First-principles data

As measured, NaNbO3 (R3c) has a volume of 11.93 Å³/atom (84 K, diffraction). SevenNet-0 (machine-learned potential) gives rhombohedral NaNbO3 in R3c a volume of 12.6 Å³ per atom.

Experiment gives unstrained MgI2 (P-3m1) a volume of 34.18 Å³/atom (150 K, diffraction). optB88-vdW gives CdI2-type MgI2 (+0.8% biaxial strain in the (0001) plane) a volume of 35.6 Å³ per atom.

TPSS predicts that RuNiAl2 in I4/mmm has a volume of 12.6 Å³ per atom.

rev-vdW-DF2 predicts that ordered W0.5Mo0.5SeTe in P3m1 (+0.8% uniaxial strain along [1-100]) has a volume of 23.0 Å³ per atom.

In the lab, ZnSe (F-43m) shows a volume of 22.76 Å³/atom (diffraction). PET-OMAD-S+D3(BJ) (machine-learned potential) predicts that ZnSe has a volume of 21.7 Å³ per atom.

GFN1-xTB (tight binding) gives Bi3SbTe6 in R3m (+2% biaxial strain in the (0001) plane) a volume of 30.6 Å³ per atom.

When unstrained Sr2CuO2Br2 (I4/mmm) is measured, the volume is 19.50 Å³/atom (diffraction). PBE+D3(BJ) gives Sr2CuO2Br2 in I4/mmm (+2.4% biaxial strain in the (100) plane) a volume of 20.1 Å³ per atom.

Experimentally, VO2 (P21/c) at ambient pressure has a volume of 9.84 Å³/atom (diffraction). CHGNet 0.3.0 (machine-learned potential) predicts that VO2 in Fm-3m (at 3 GPa) has a volume of 9.1 Å³ per atom.

MACE-MPA-0 (machine-learned potential) gives Y3TiO6 in Cm a volume of 14.3 Å³ per atom.

Measurements on Hf2Cu (I4/mmm) find a volume of 18.64 Å³/atom (diffraction). DFT (PBE) predicts that MoSi2-type Hf2Cu has a volume of 18.8 Å³ per atom.

In the lab, unstrained Cd2Mn3O8 (C2/m) shows a volume of 11.22 Å³/atom (diffraction). PET-OMat-S (machine-learned potential) predicts that Cd2Mn3O8 in C2/m (-1.5% biaxial strain in the (010) plane) has a volume of 11.6 Å³ per atom.

Measurements on TaRu (Pm-3m) find a volume of 16.19 Å³/atom (diffraction). SevenNet-0 (machine-learned potential) predicts that B2 TaRu in Pm-3m has a volume of 16.1 Å³ per atom.

DFT (PBEsol) gives SnPb5C4Ge2 in P3m1 a volume of 21.4 Å³ per atom.

vdW-DF-cx predicts that MgZnO2 in P3m1 (at 6 GPa) has a volume of 11.6 Å³ per atom.

DFT (PBEsol) predicts that ordered Mg0.2Zn0.8O in R3m (+1.5% biaxial strain in the (0001) plane) has a volume of 12.0 Å³ per atom.

DFT (PBEsol) predicts that HfNb2N3 in P4/mmm (at 1.5 GPa) has a volume of 10.7 Å³ per atom.

In the lab, unstrained HfO2 (P21/c) shows a volume of 11.53 Å³/atom (diffraction). SevenNet-0 (machine-learned potential) predicts that ferroelectric orthorhombic HfO2 (+1% biaxial strain in the (001) plane) has a volume of 11.4 Å³ per atom.

PET-OMat-S+D3(BJ) (machine-learned potential) gives ordered Sc0.8In0.2N in I4/mmm (+2% uniaxial strain along [110]) a volume of 11.7 Å³ per atom.

DFT (PBE) gives CuAsF4 in R-3m a volume of 12.7 Å³ per atom.

As measured, unstrained TiPdGe (P-62m) has a volume of 15.52 Å³/atom (293 K, diffraction). DFT (PBEsol) predicts that TiPdGe in P-62m (-2% biaxial strain in the (0001) plane) has a volume of 15.0 Å³ per atom.

MACE-MPA-0 (machine-learned potential) gives SnSTe in F-43m a volume of 29.4 Å³ per atom.

PET-OMAD-S (machine-learned potential) gives ordered Cd0.2Zn0.8S0.8Te0.2 in R3m (+1% biaxial strain in the (0001) plane) a volume of 22.2 Å³ per atom.

DFT (PBE) predicts that Tl2AgTiF6 in Fm-3m has a volume of 18.6 Å³ per atom.

Stillinger-Weber (force field) predicts that Cd3Zn3Se2Te4 in P3m1 has a volume of 28.9 Å³ per atom.